Computed values

According to r2SCAN, Ba2CuPdO4 [Pmma] has a computed band-gap energy of 0.47 eV.
According to PBEsol, RaHfO3 [Pm-3m] has a volume of 14.8 Å³ per atom.
According to r2SCAN+rVV10, Mn2ZnAs2 [P42/nmc] has an E_form of -0.34 eV atom⁻¹.
Experimentally, Ca5Sb3 (P63/mcm) has a volume of 31.02 Å³/atom (diffraction). At the r2SCAN+rVV10 level, orthorhombic Ca5Sb3 (without spin polarization) shows a volume of 30.9 Å³ per atom.
Measurements on KMnO4 (Pnma) find a volume of 16.20 Å³/atom (diffraction). At the PBE level, KMnO4 (potassium permanganate) [I-42m] shows a volume of 19.2 Å³ per atom.
Experiment gives BaV2O6 (C222) a bulk modulus of 50 GPa (powder X-ray diffraction in a diamond anvil cell below 4 GPa). According to r2SCAN+rVV10, BaV2O6 (barium metavanadate) [C2/m] has a bulk modulus K of 79 GPa.
At the HSE06 level, Rb2AsS3 [C2/m] shows a computed band-gap energy of 2.95 eV.
According to r2SCAN, Ni2PdF6 [P42/mnm] has a mass per unit volume of 5.20 g/cc, an energy relative to the most stable decomposition products of 13 meV per atom and a crystal binding energy relative to isolated atoms of 4.04 eV atom⁻¹.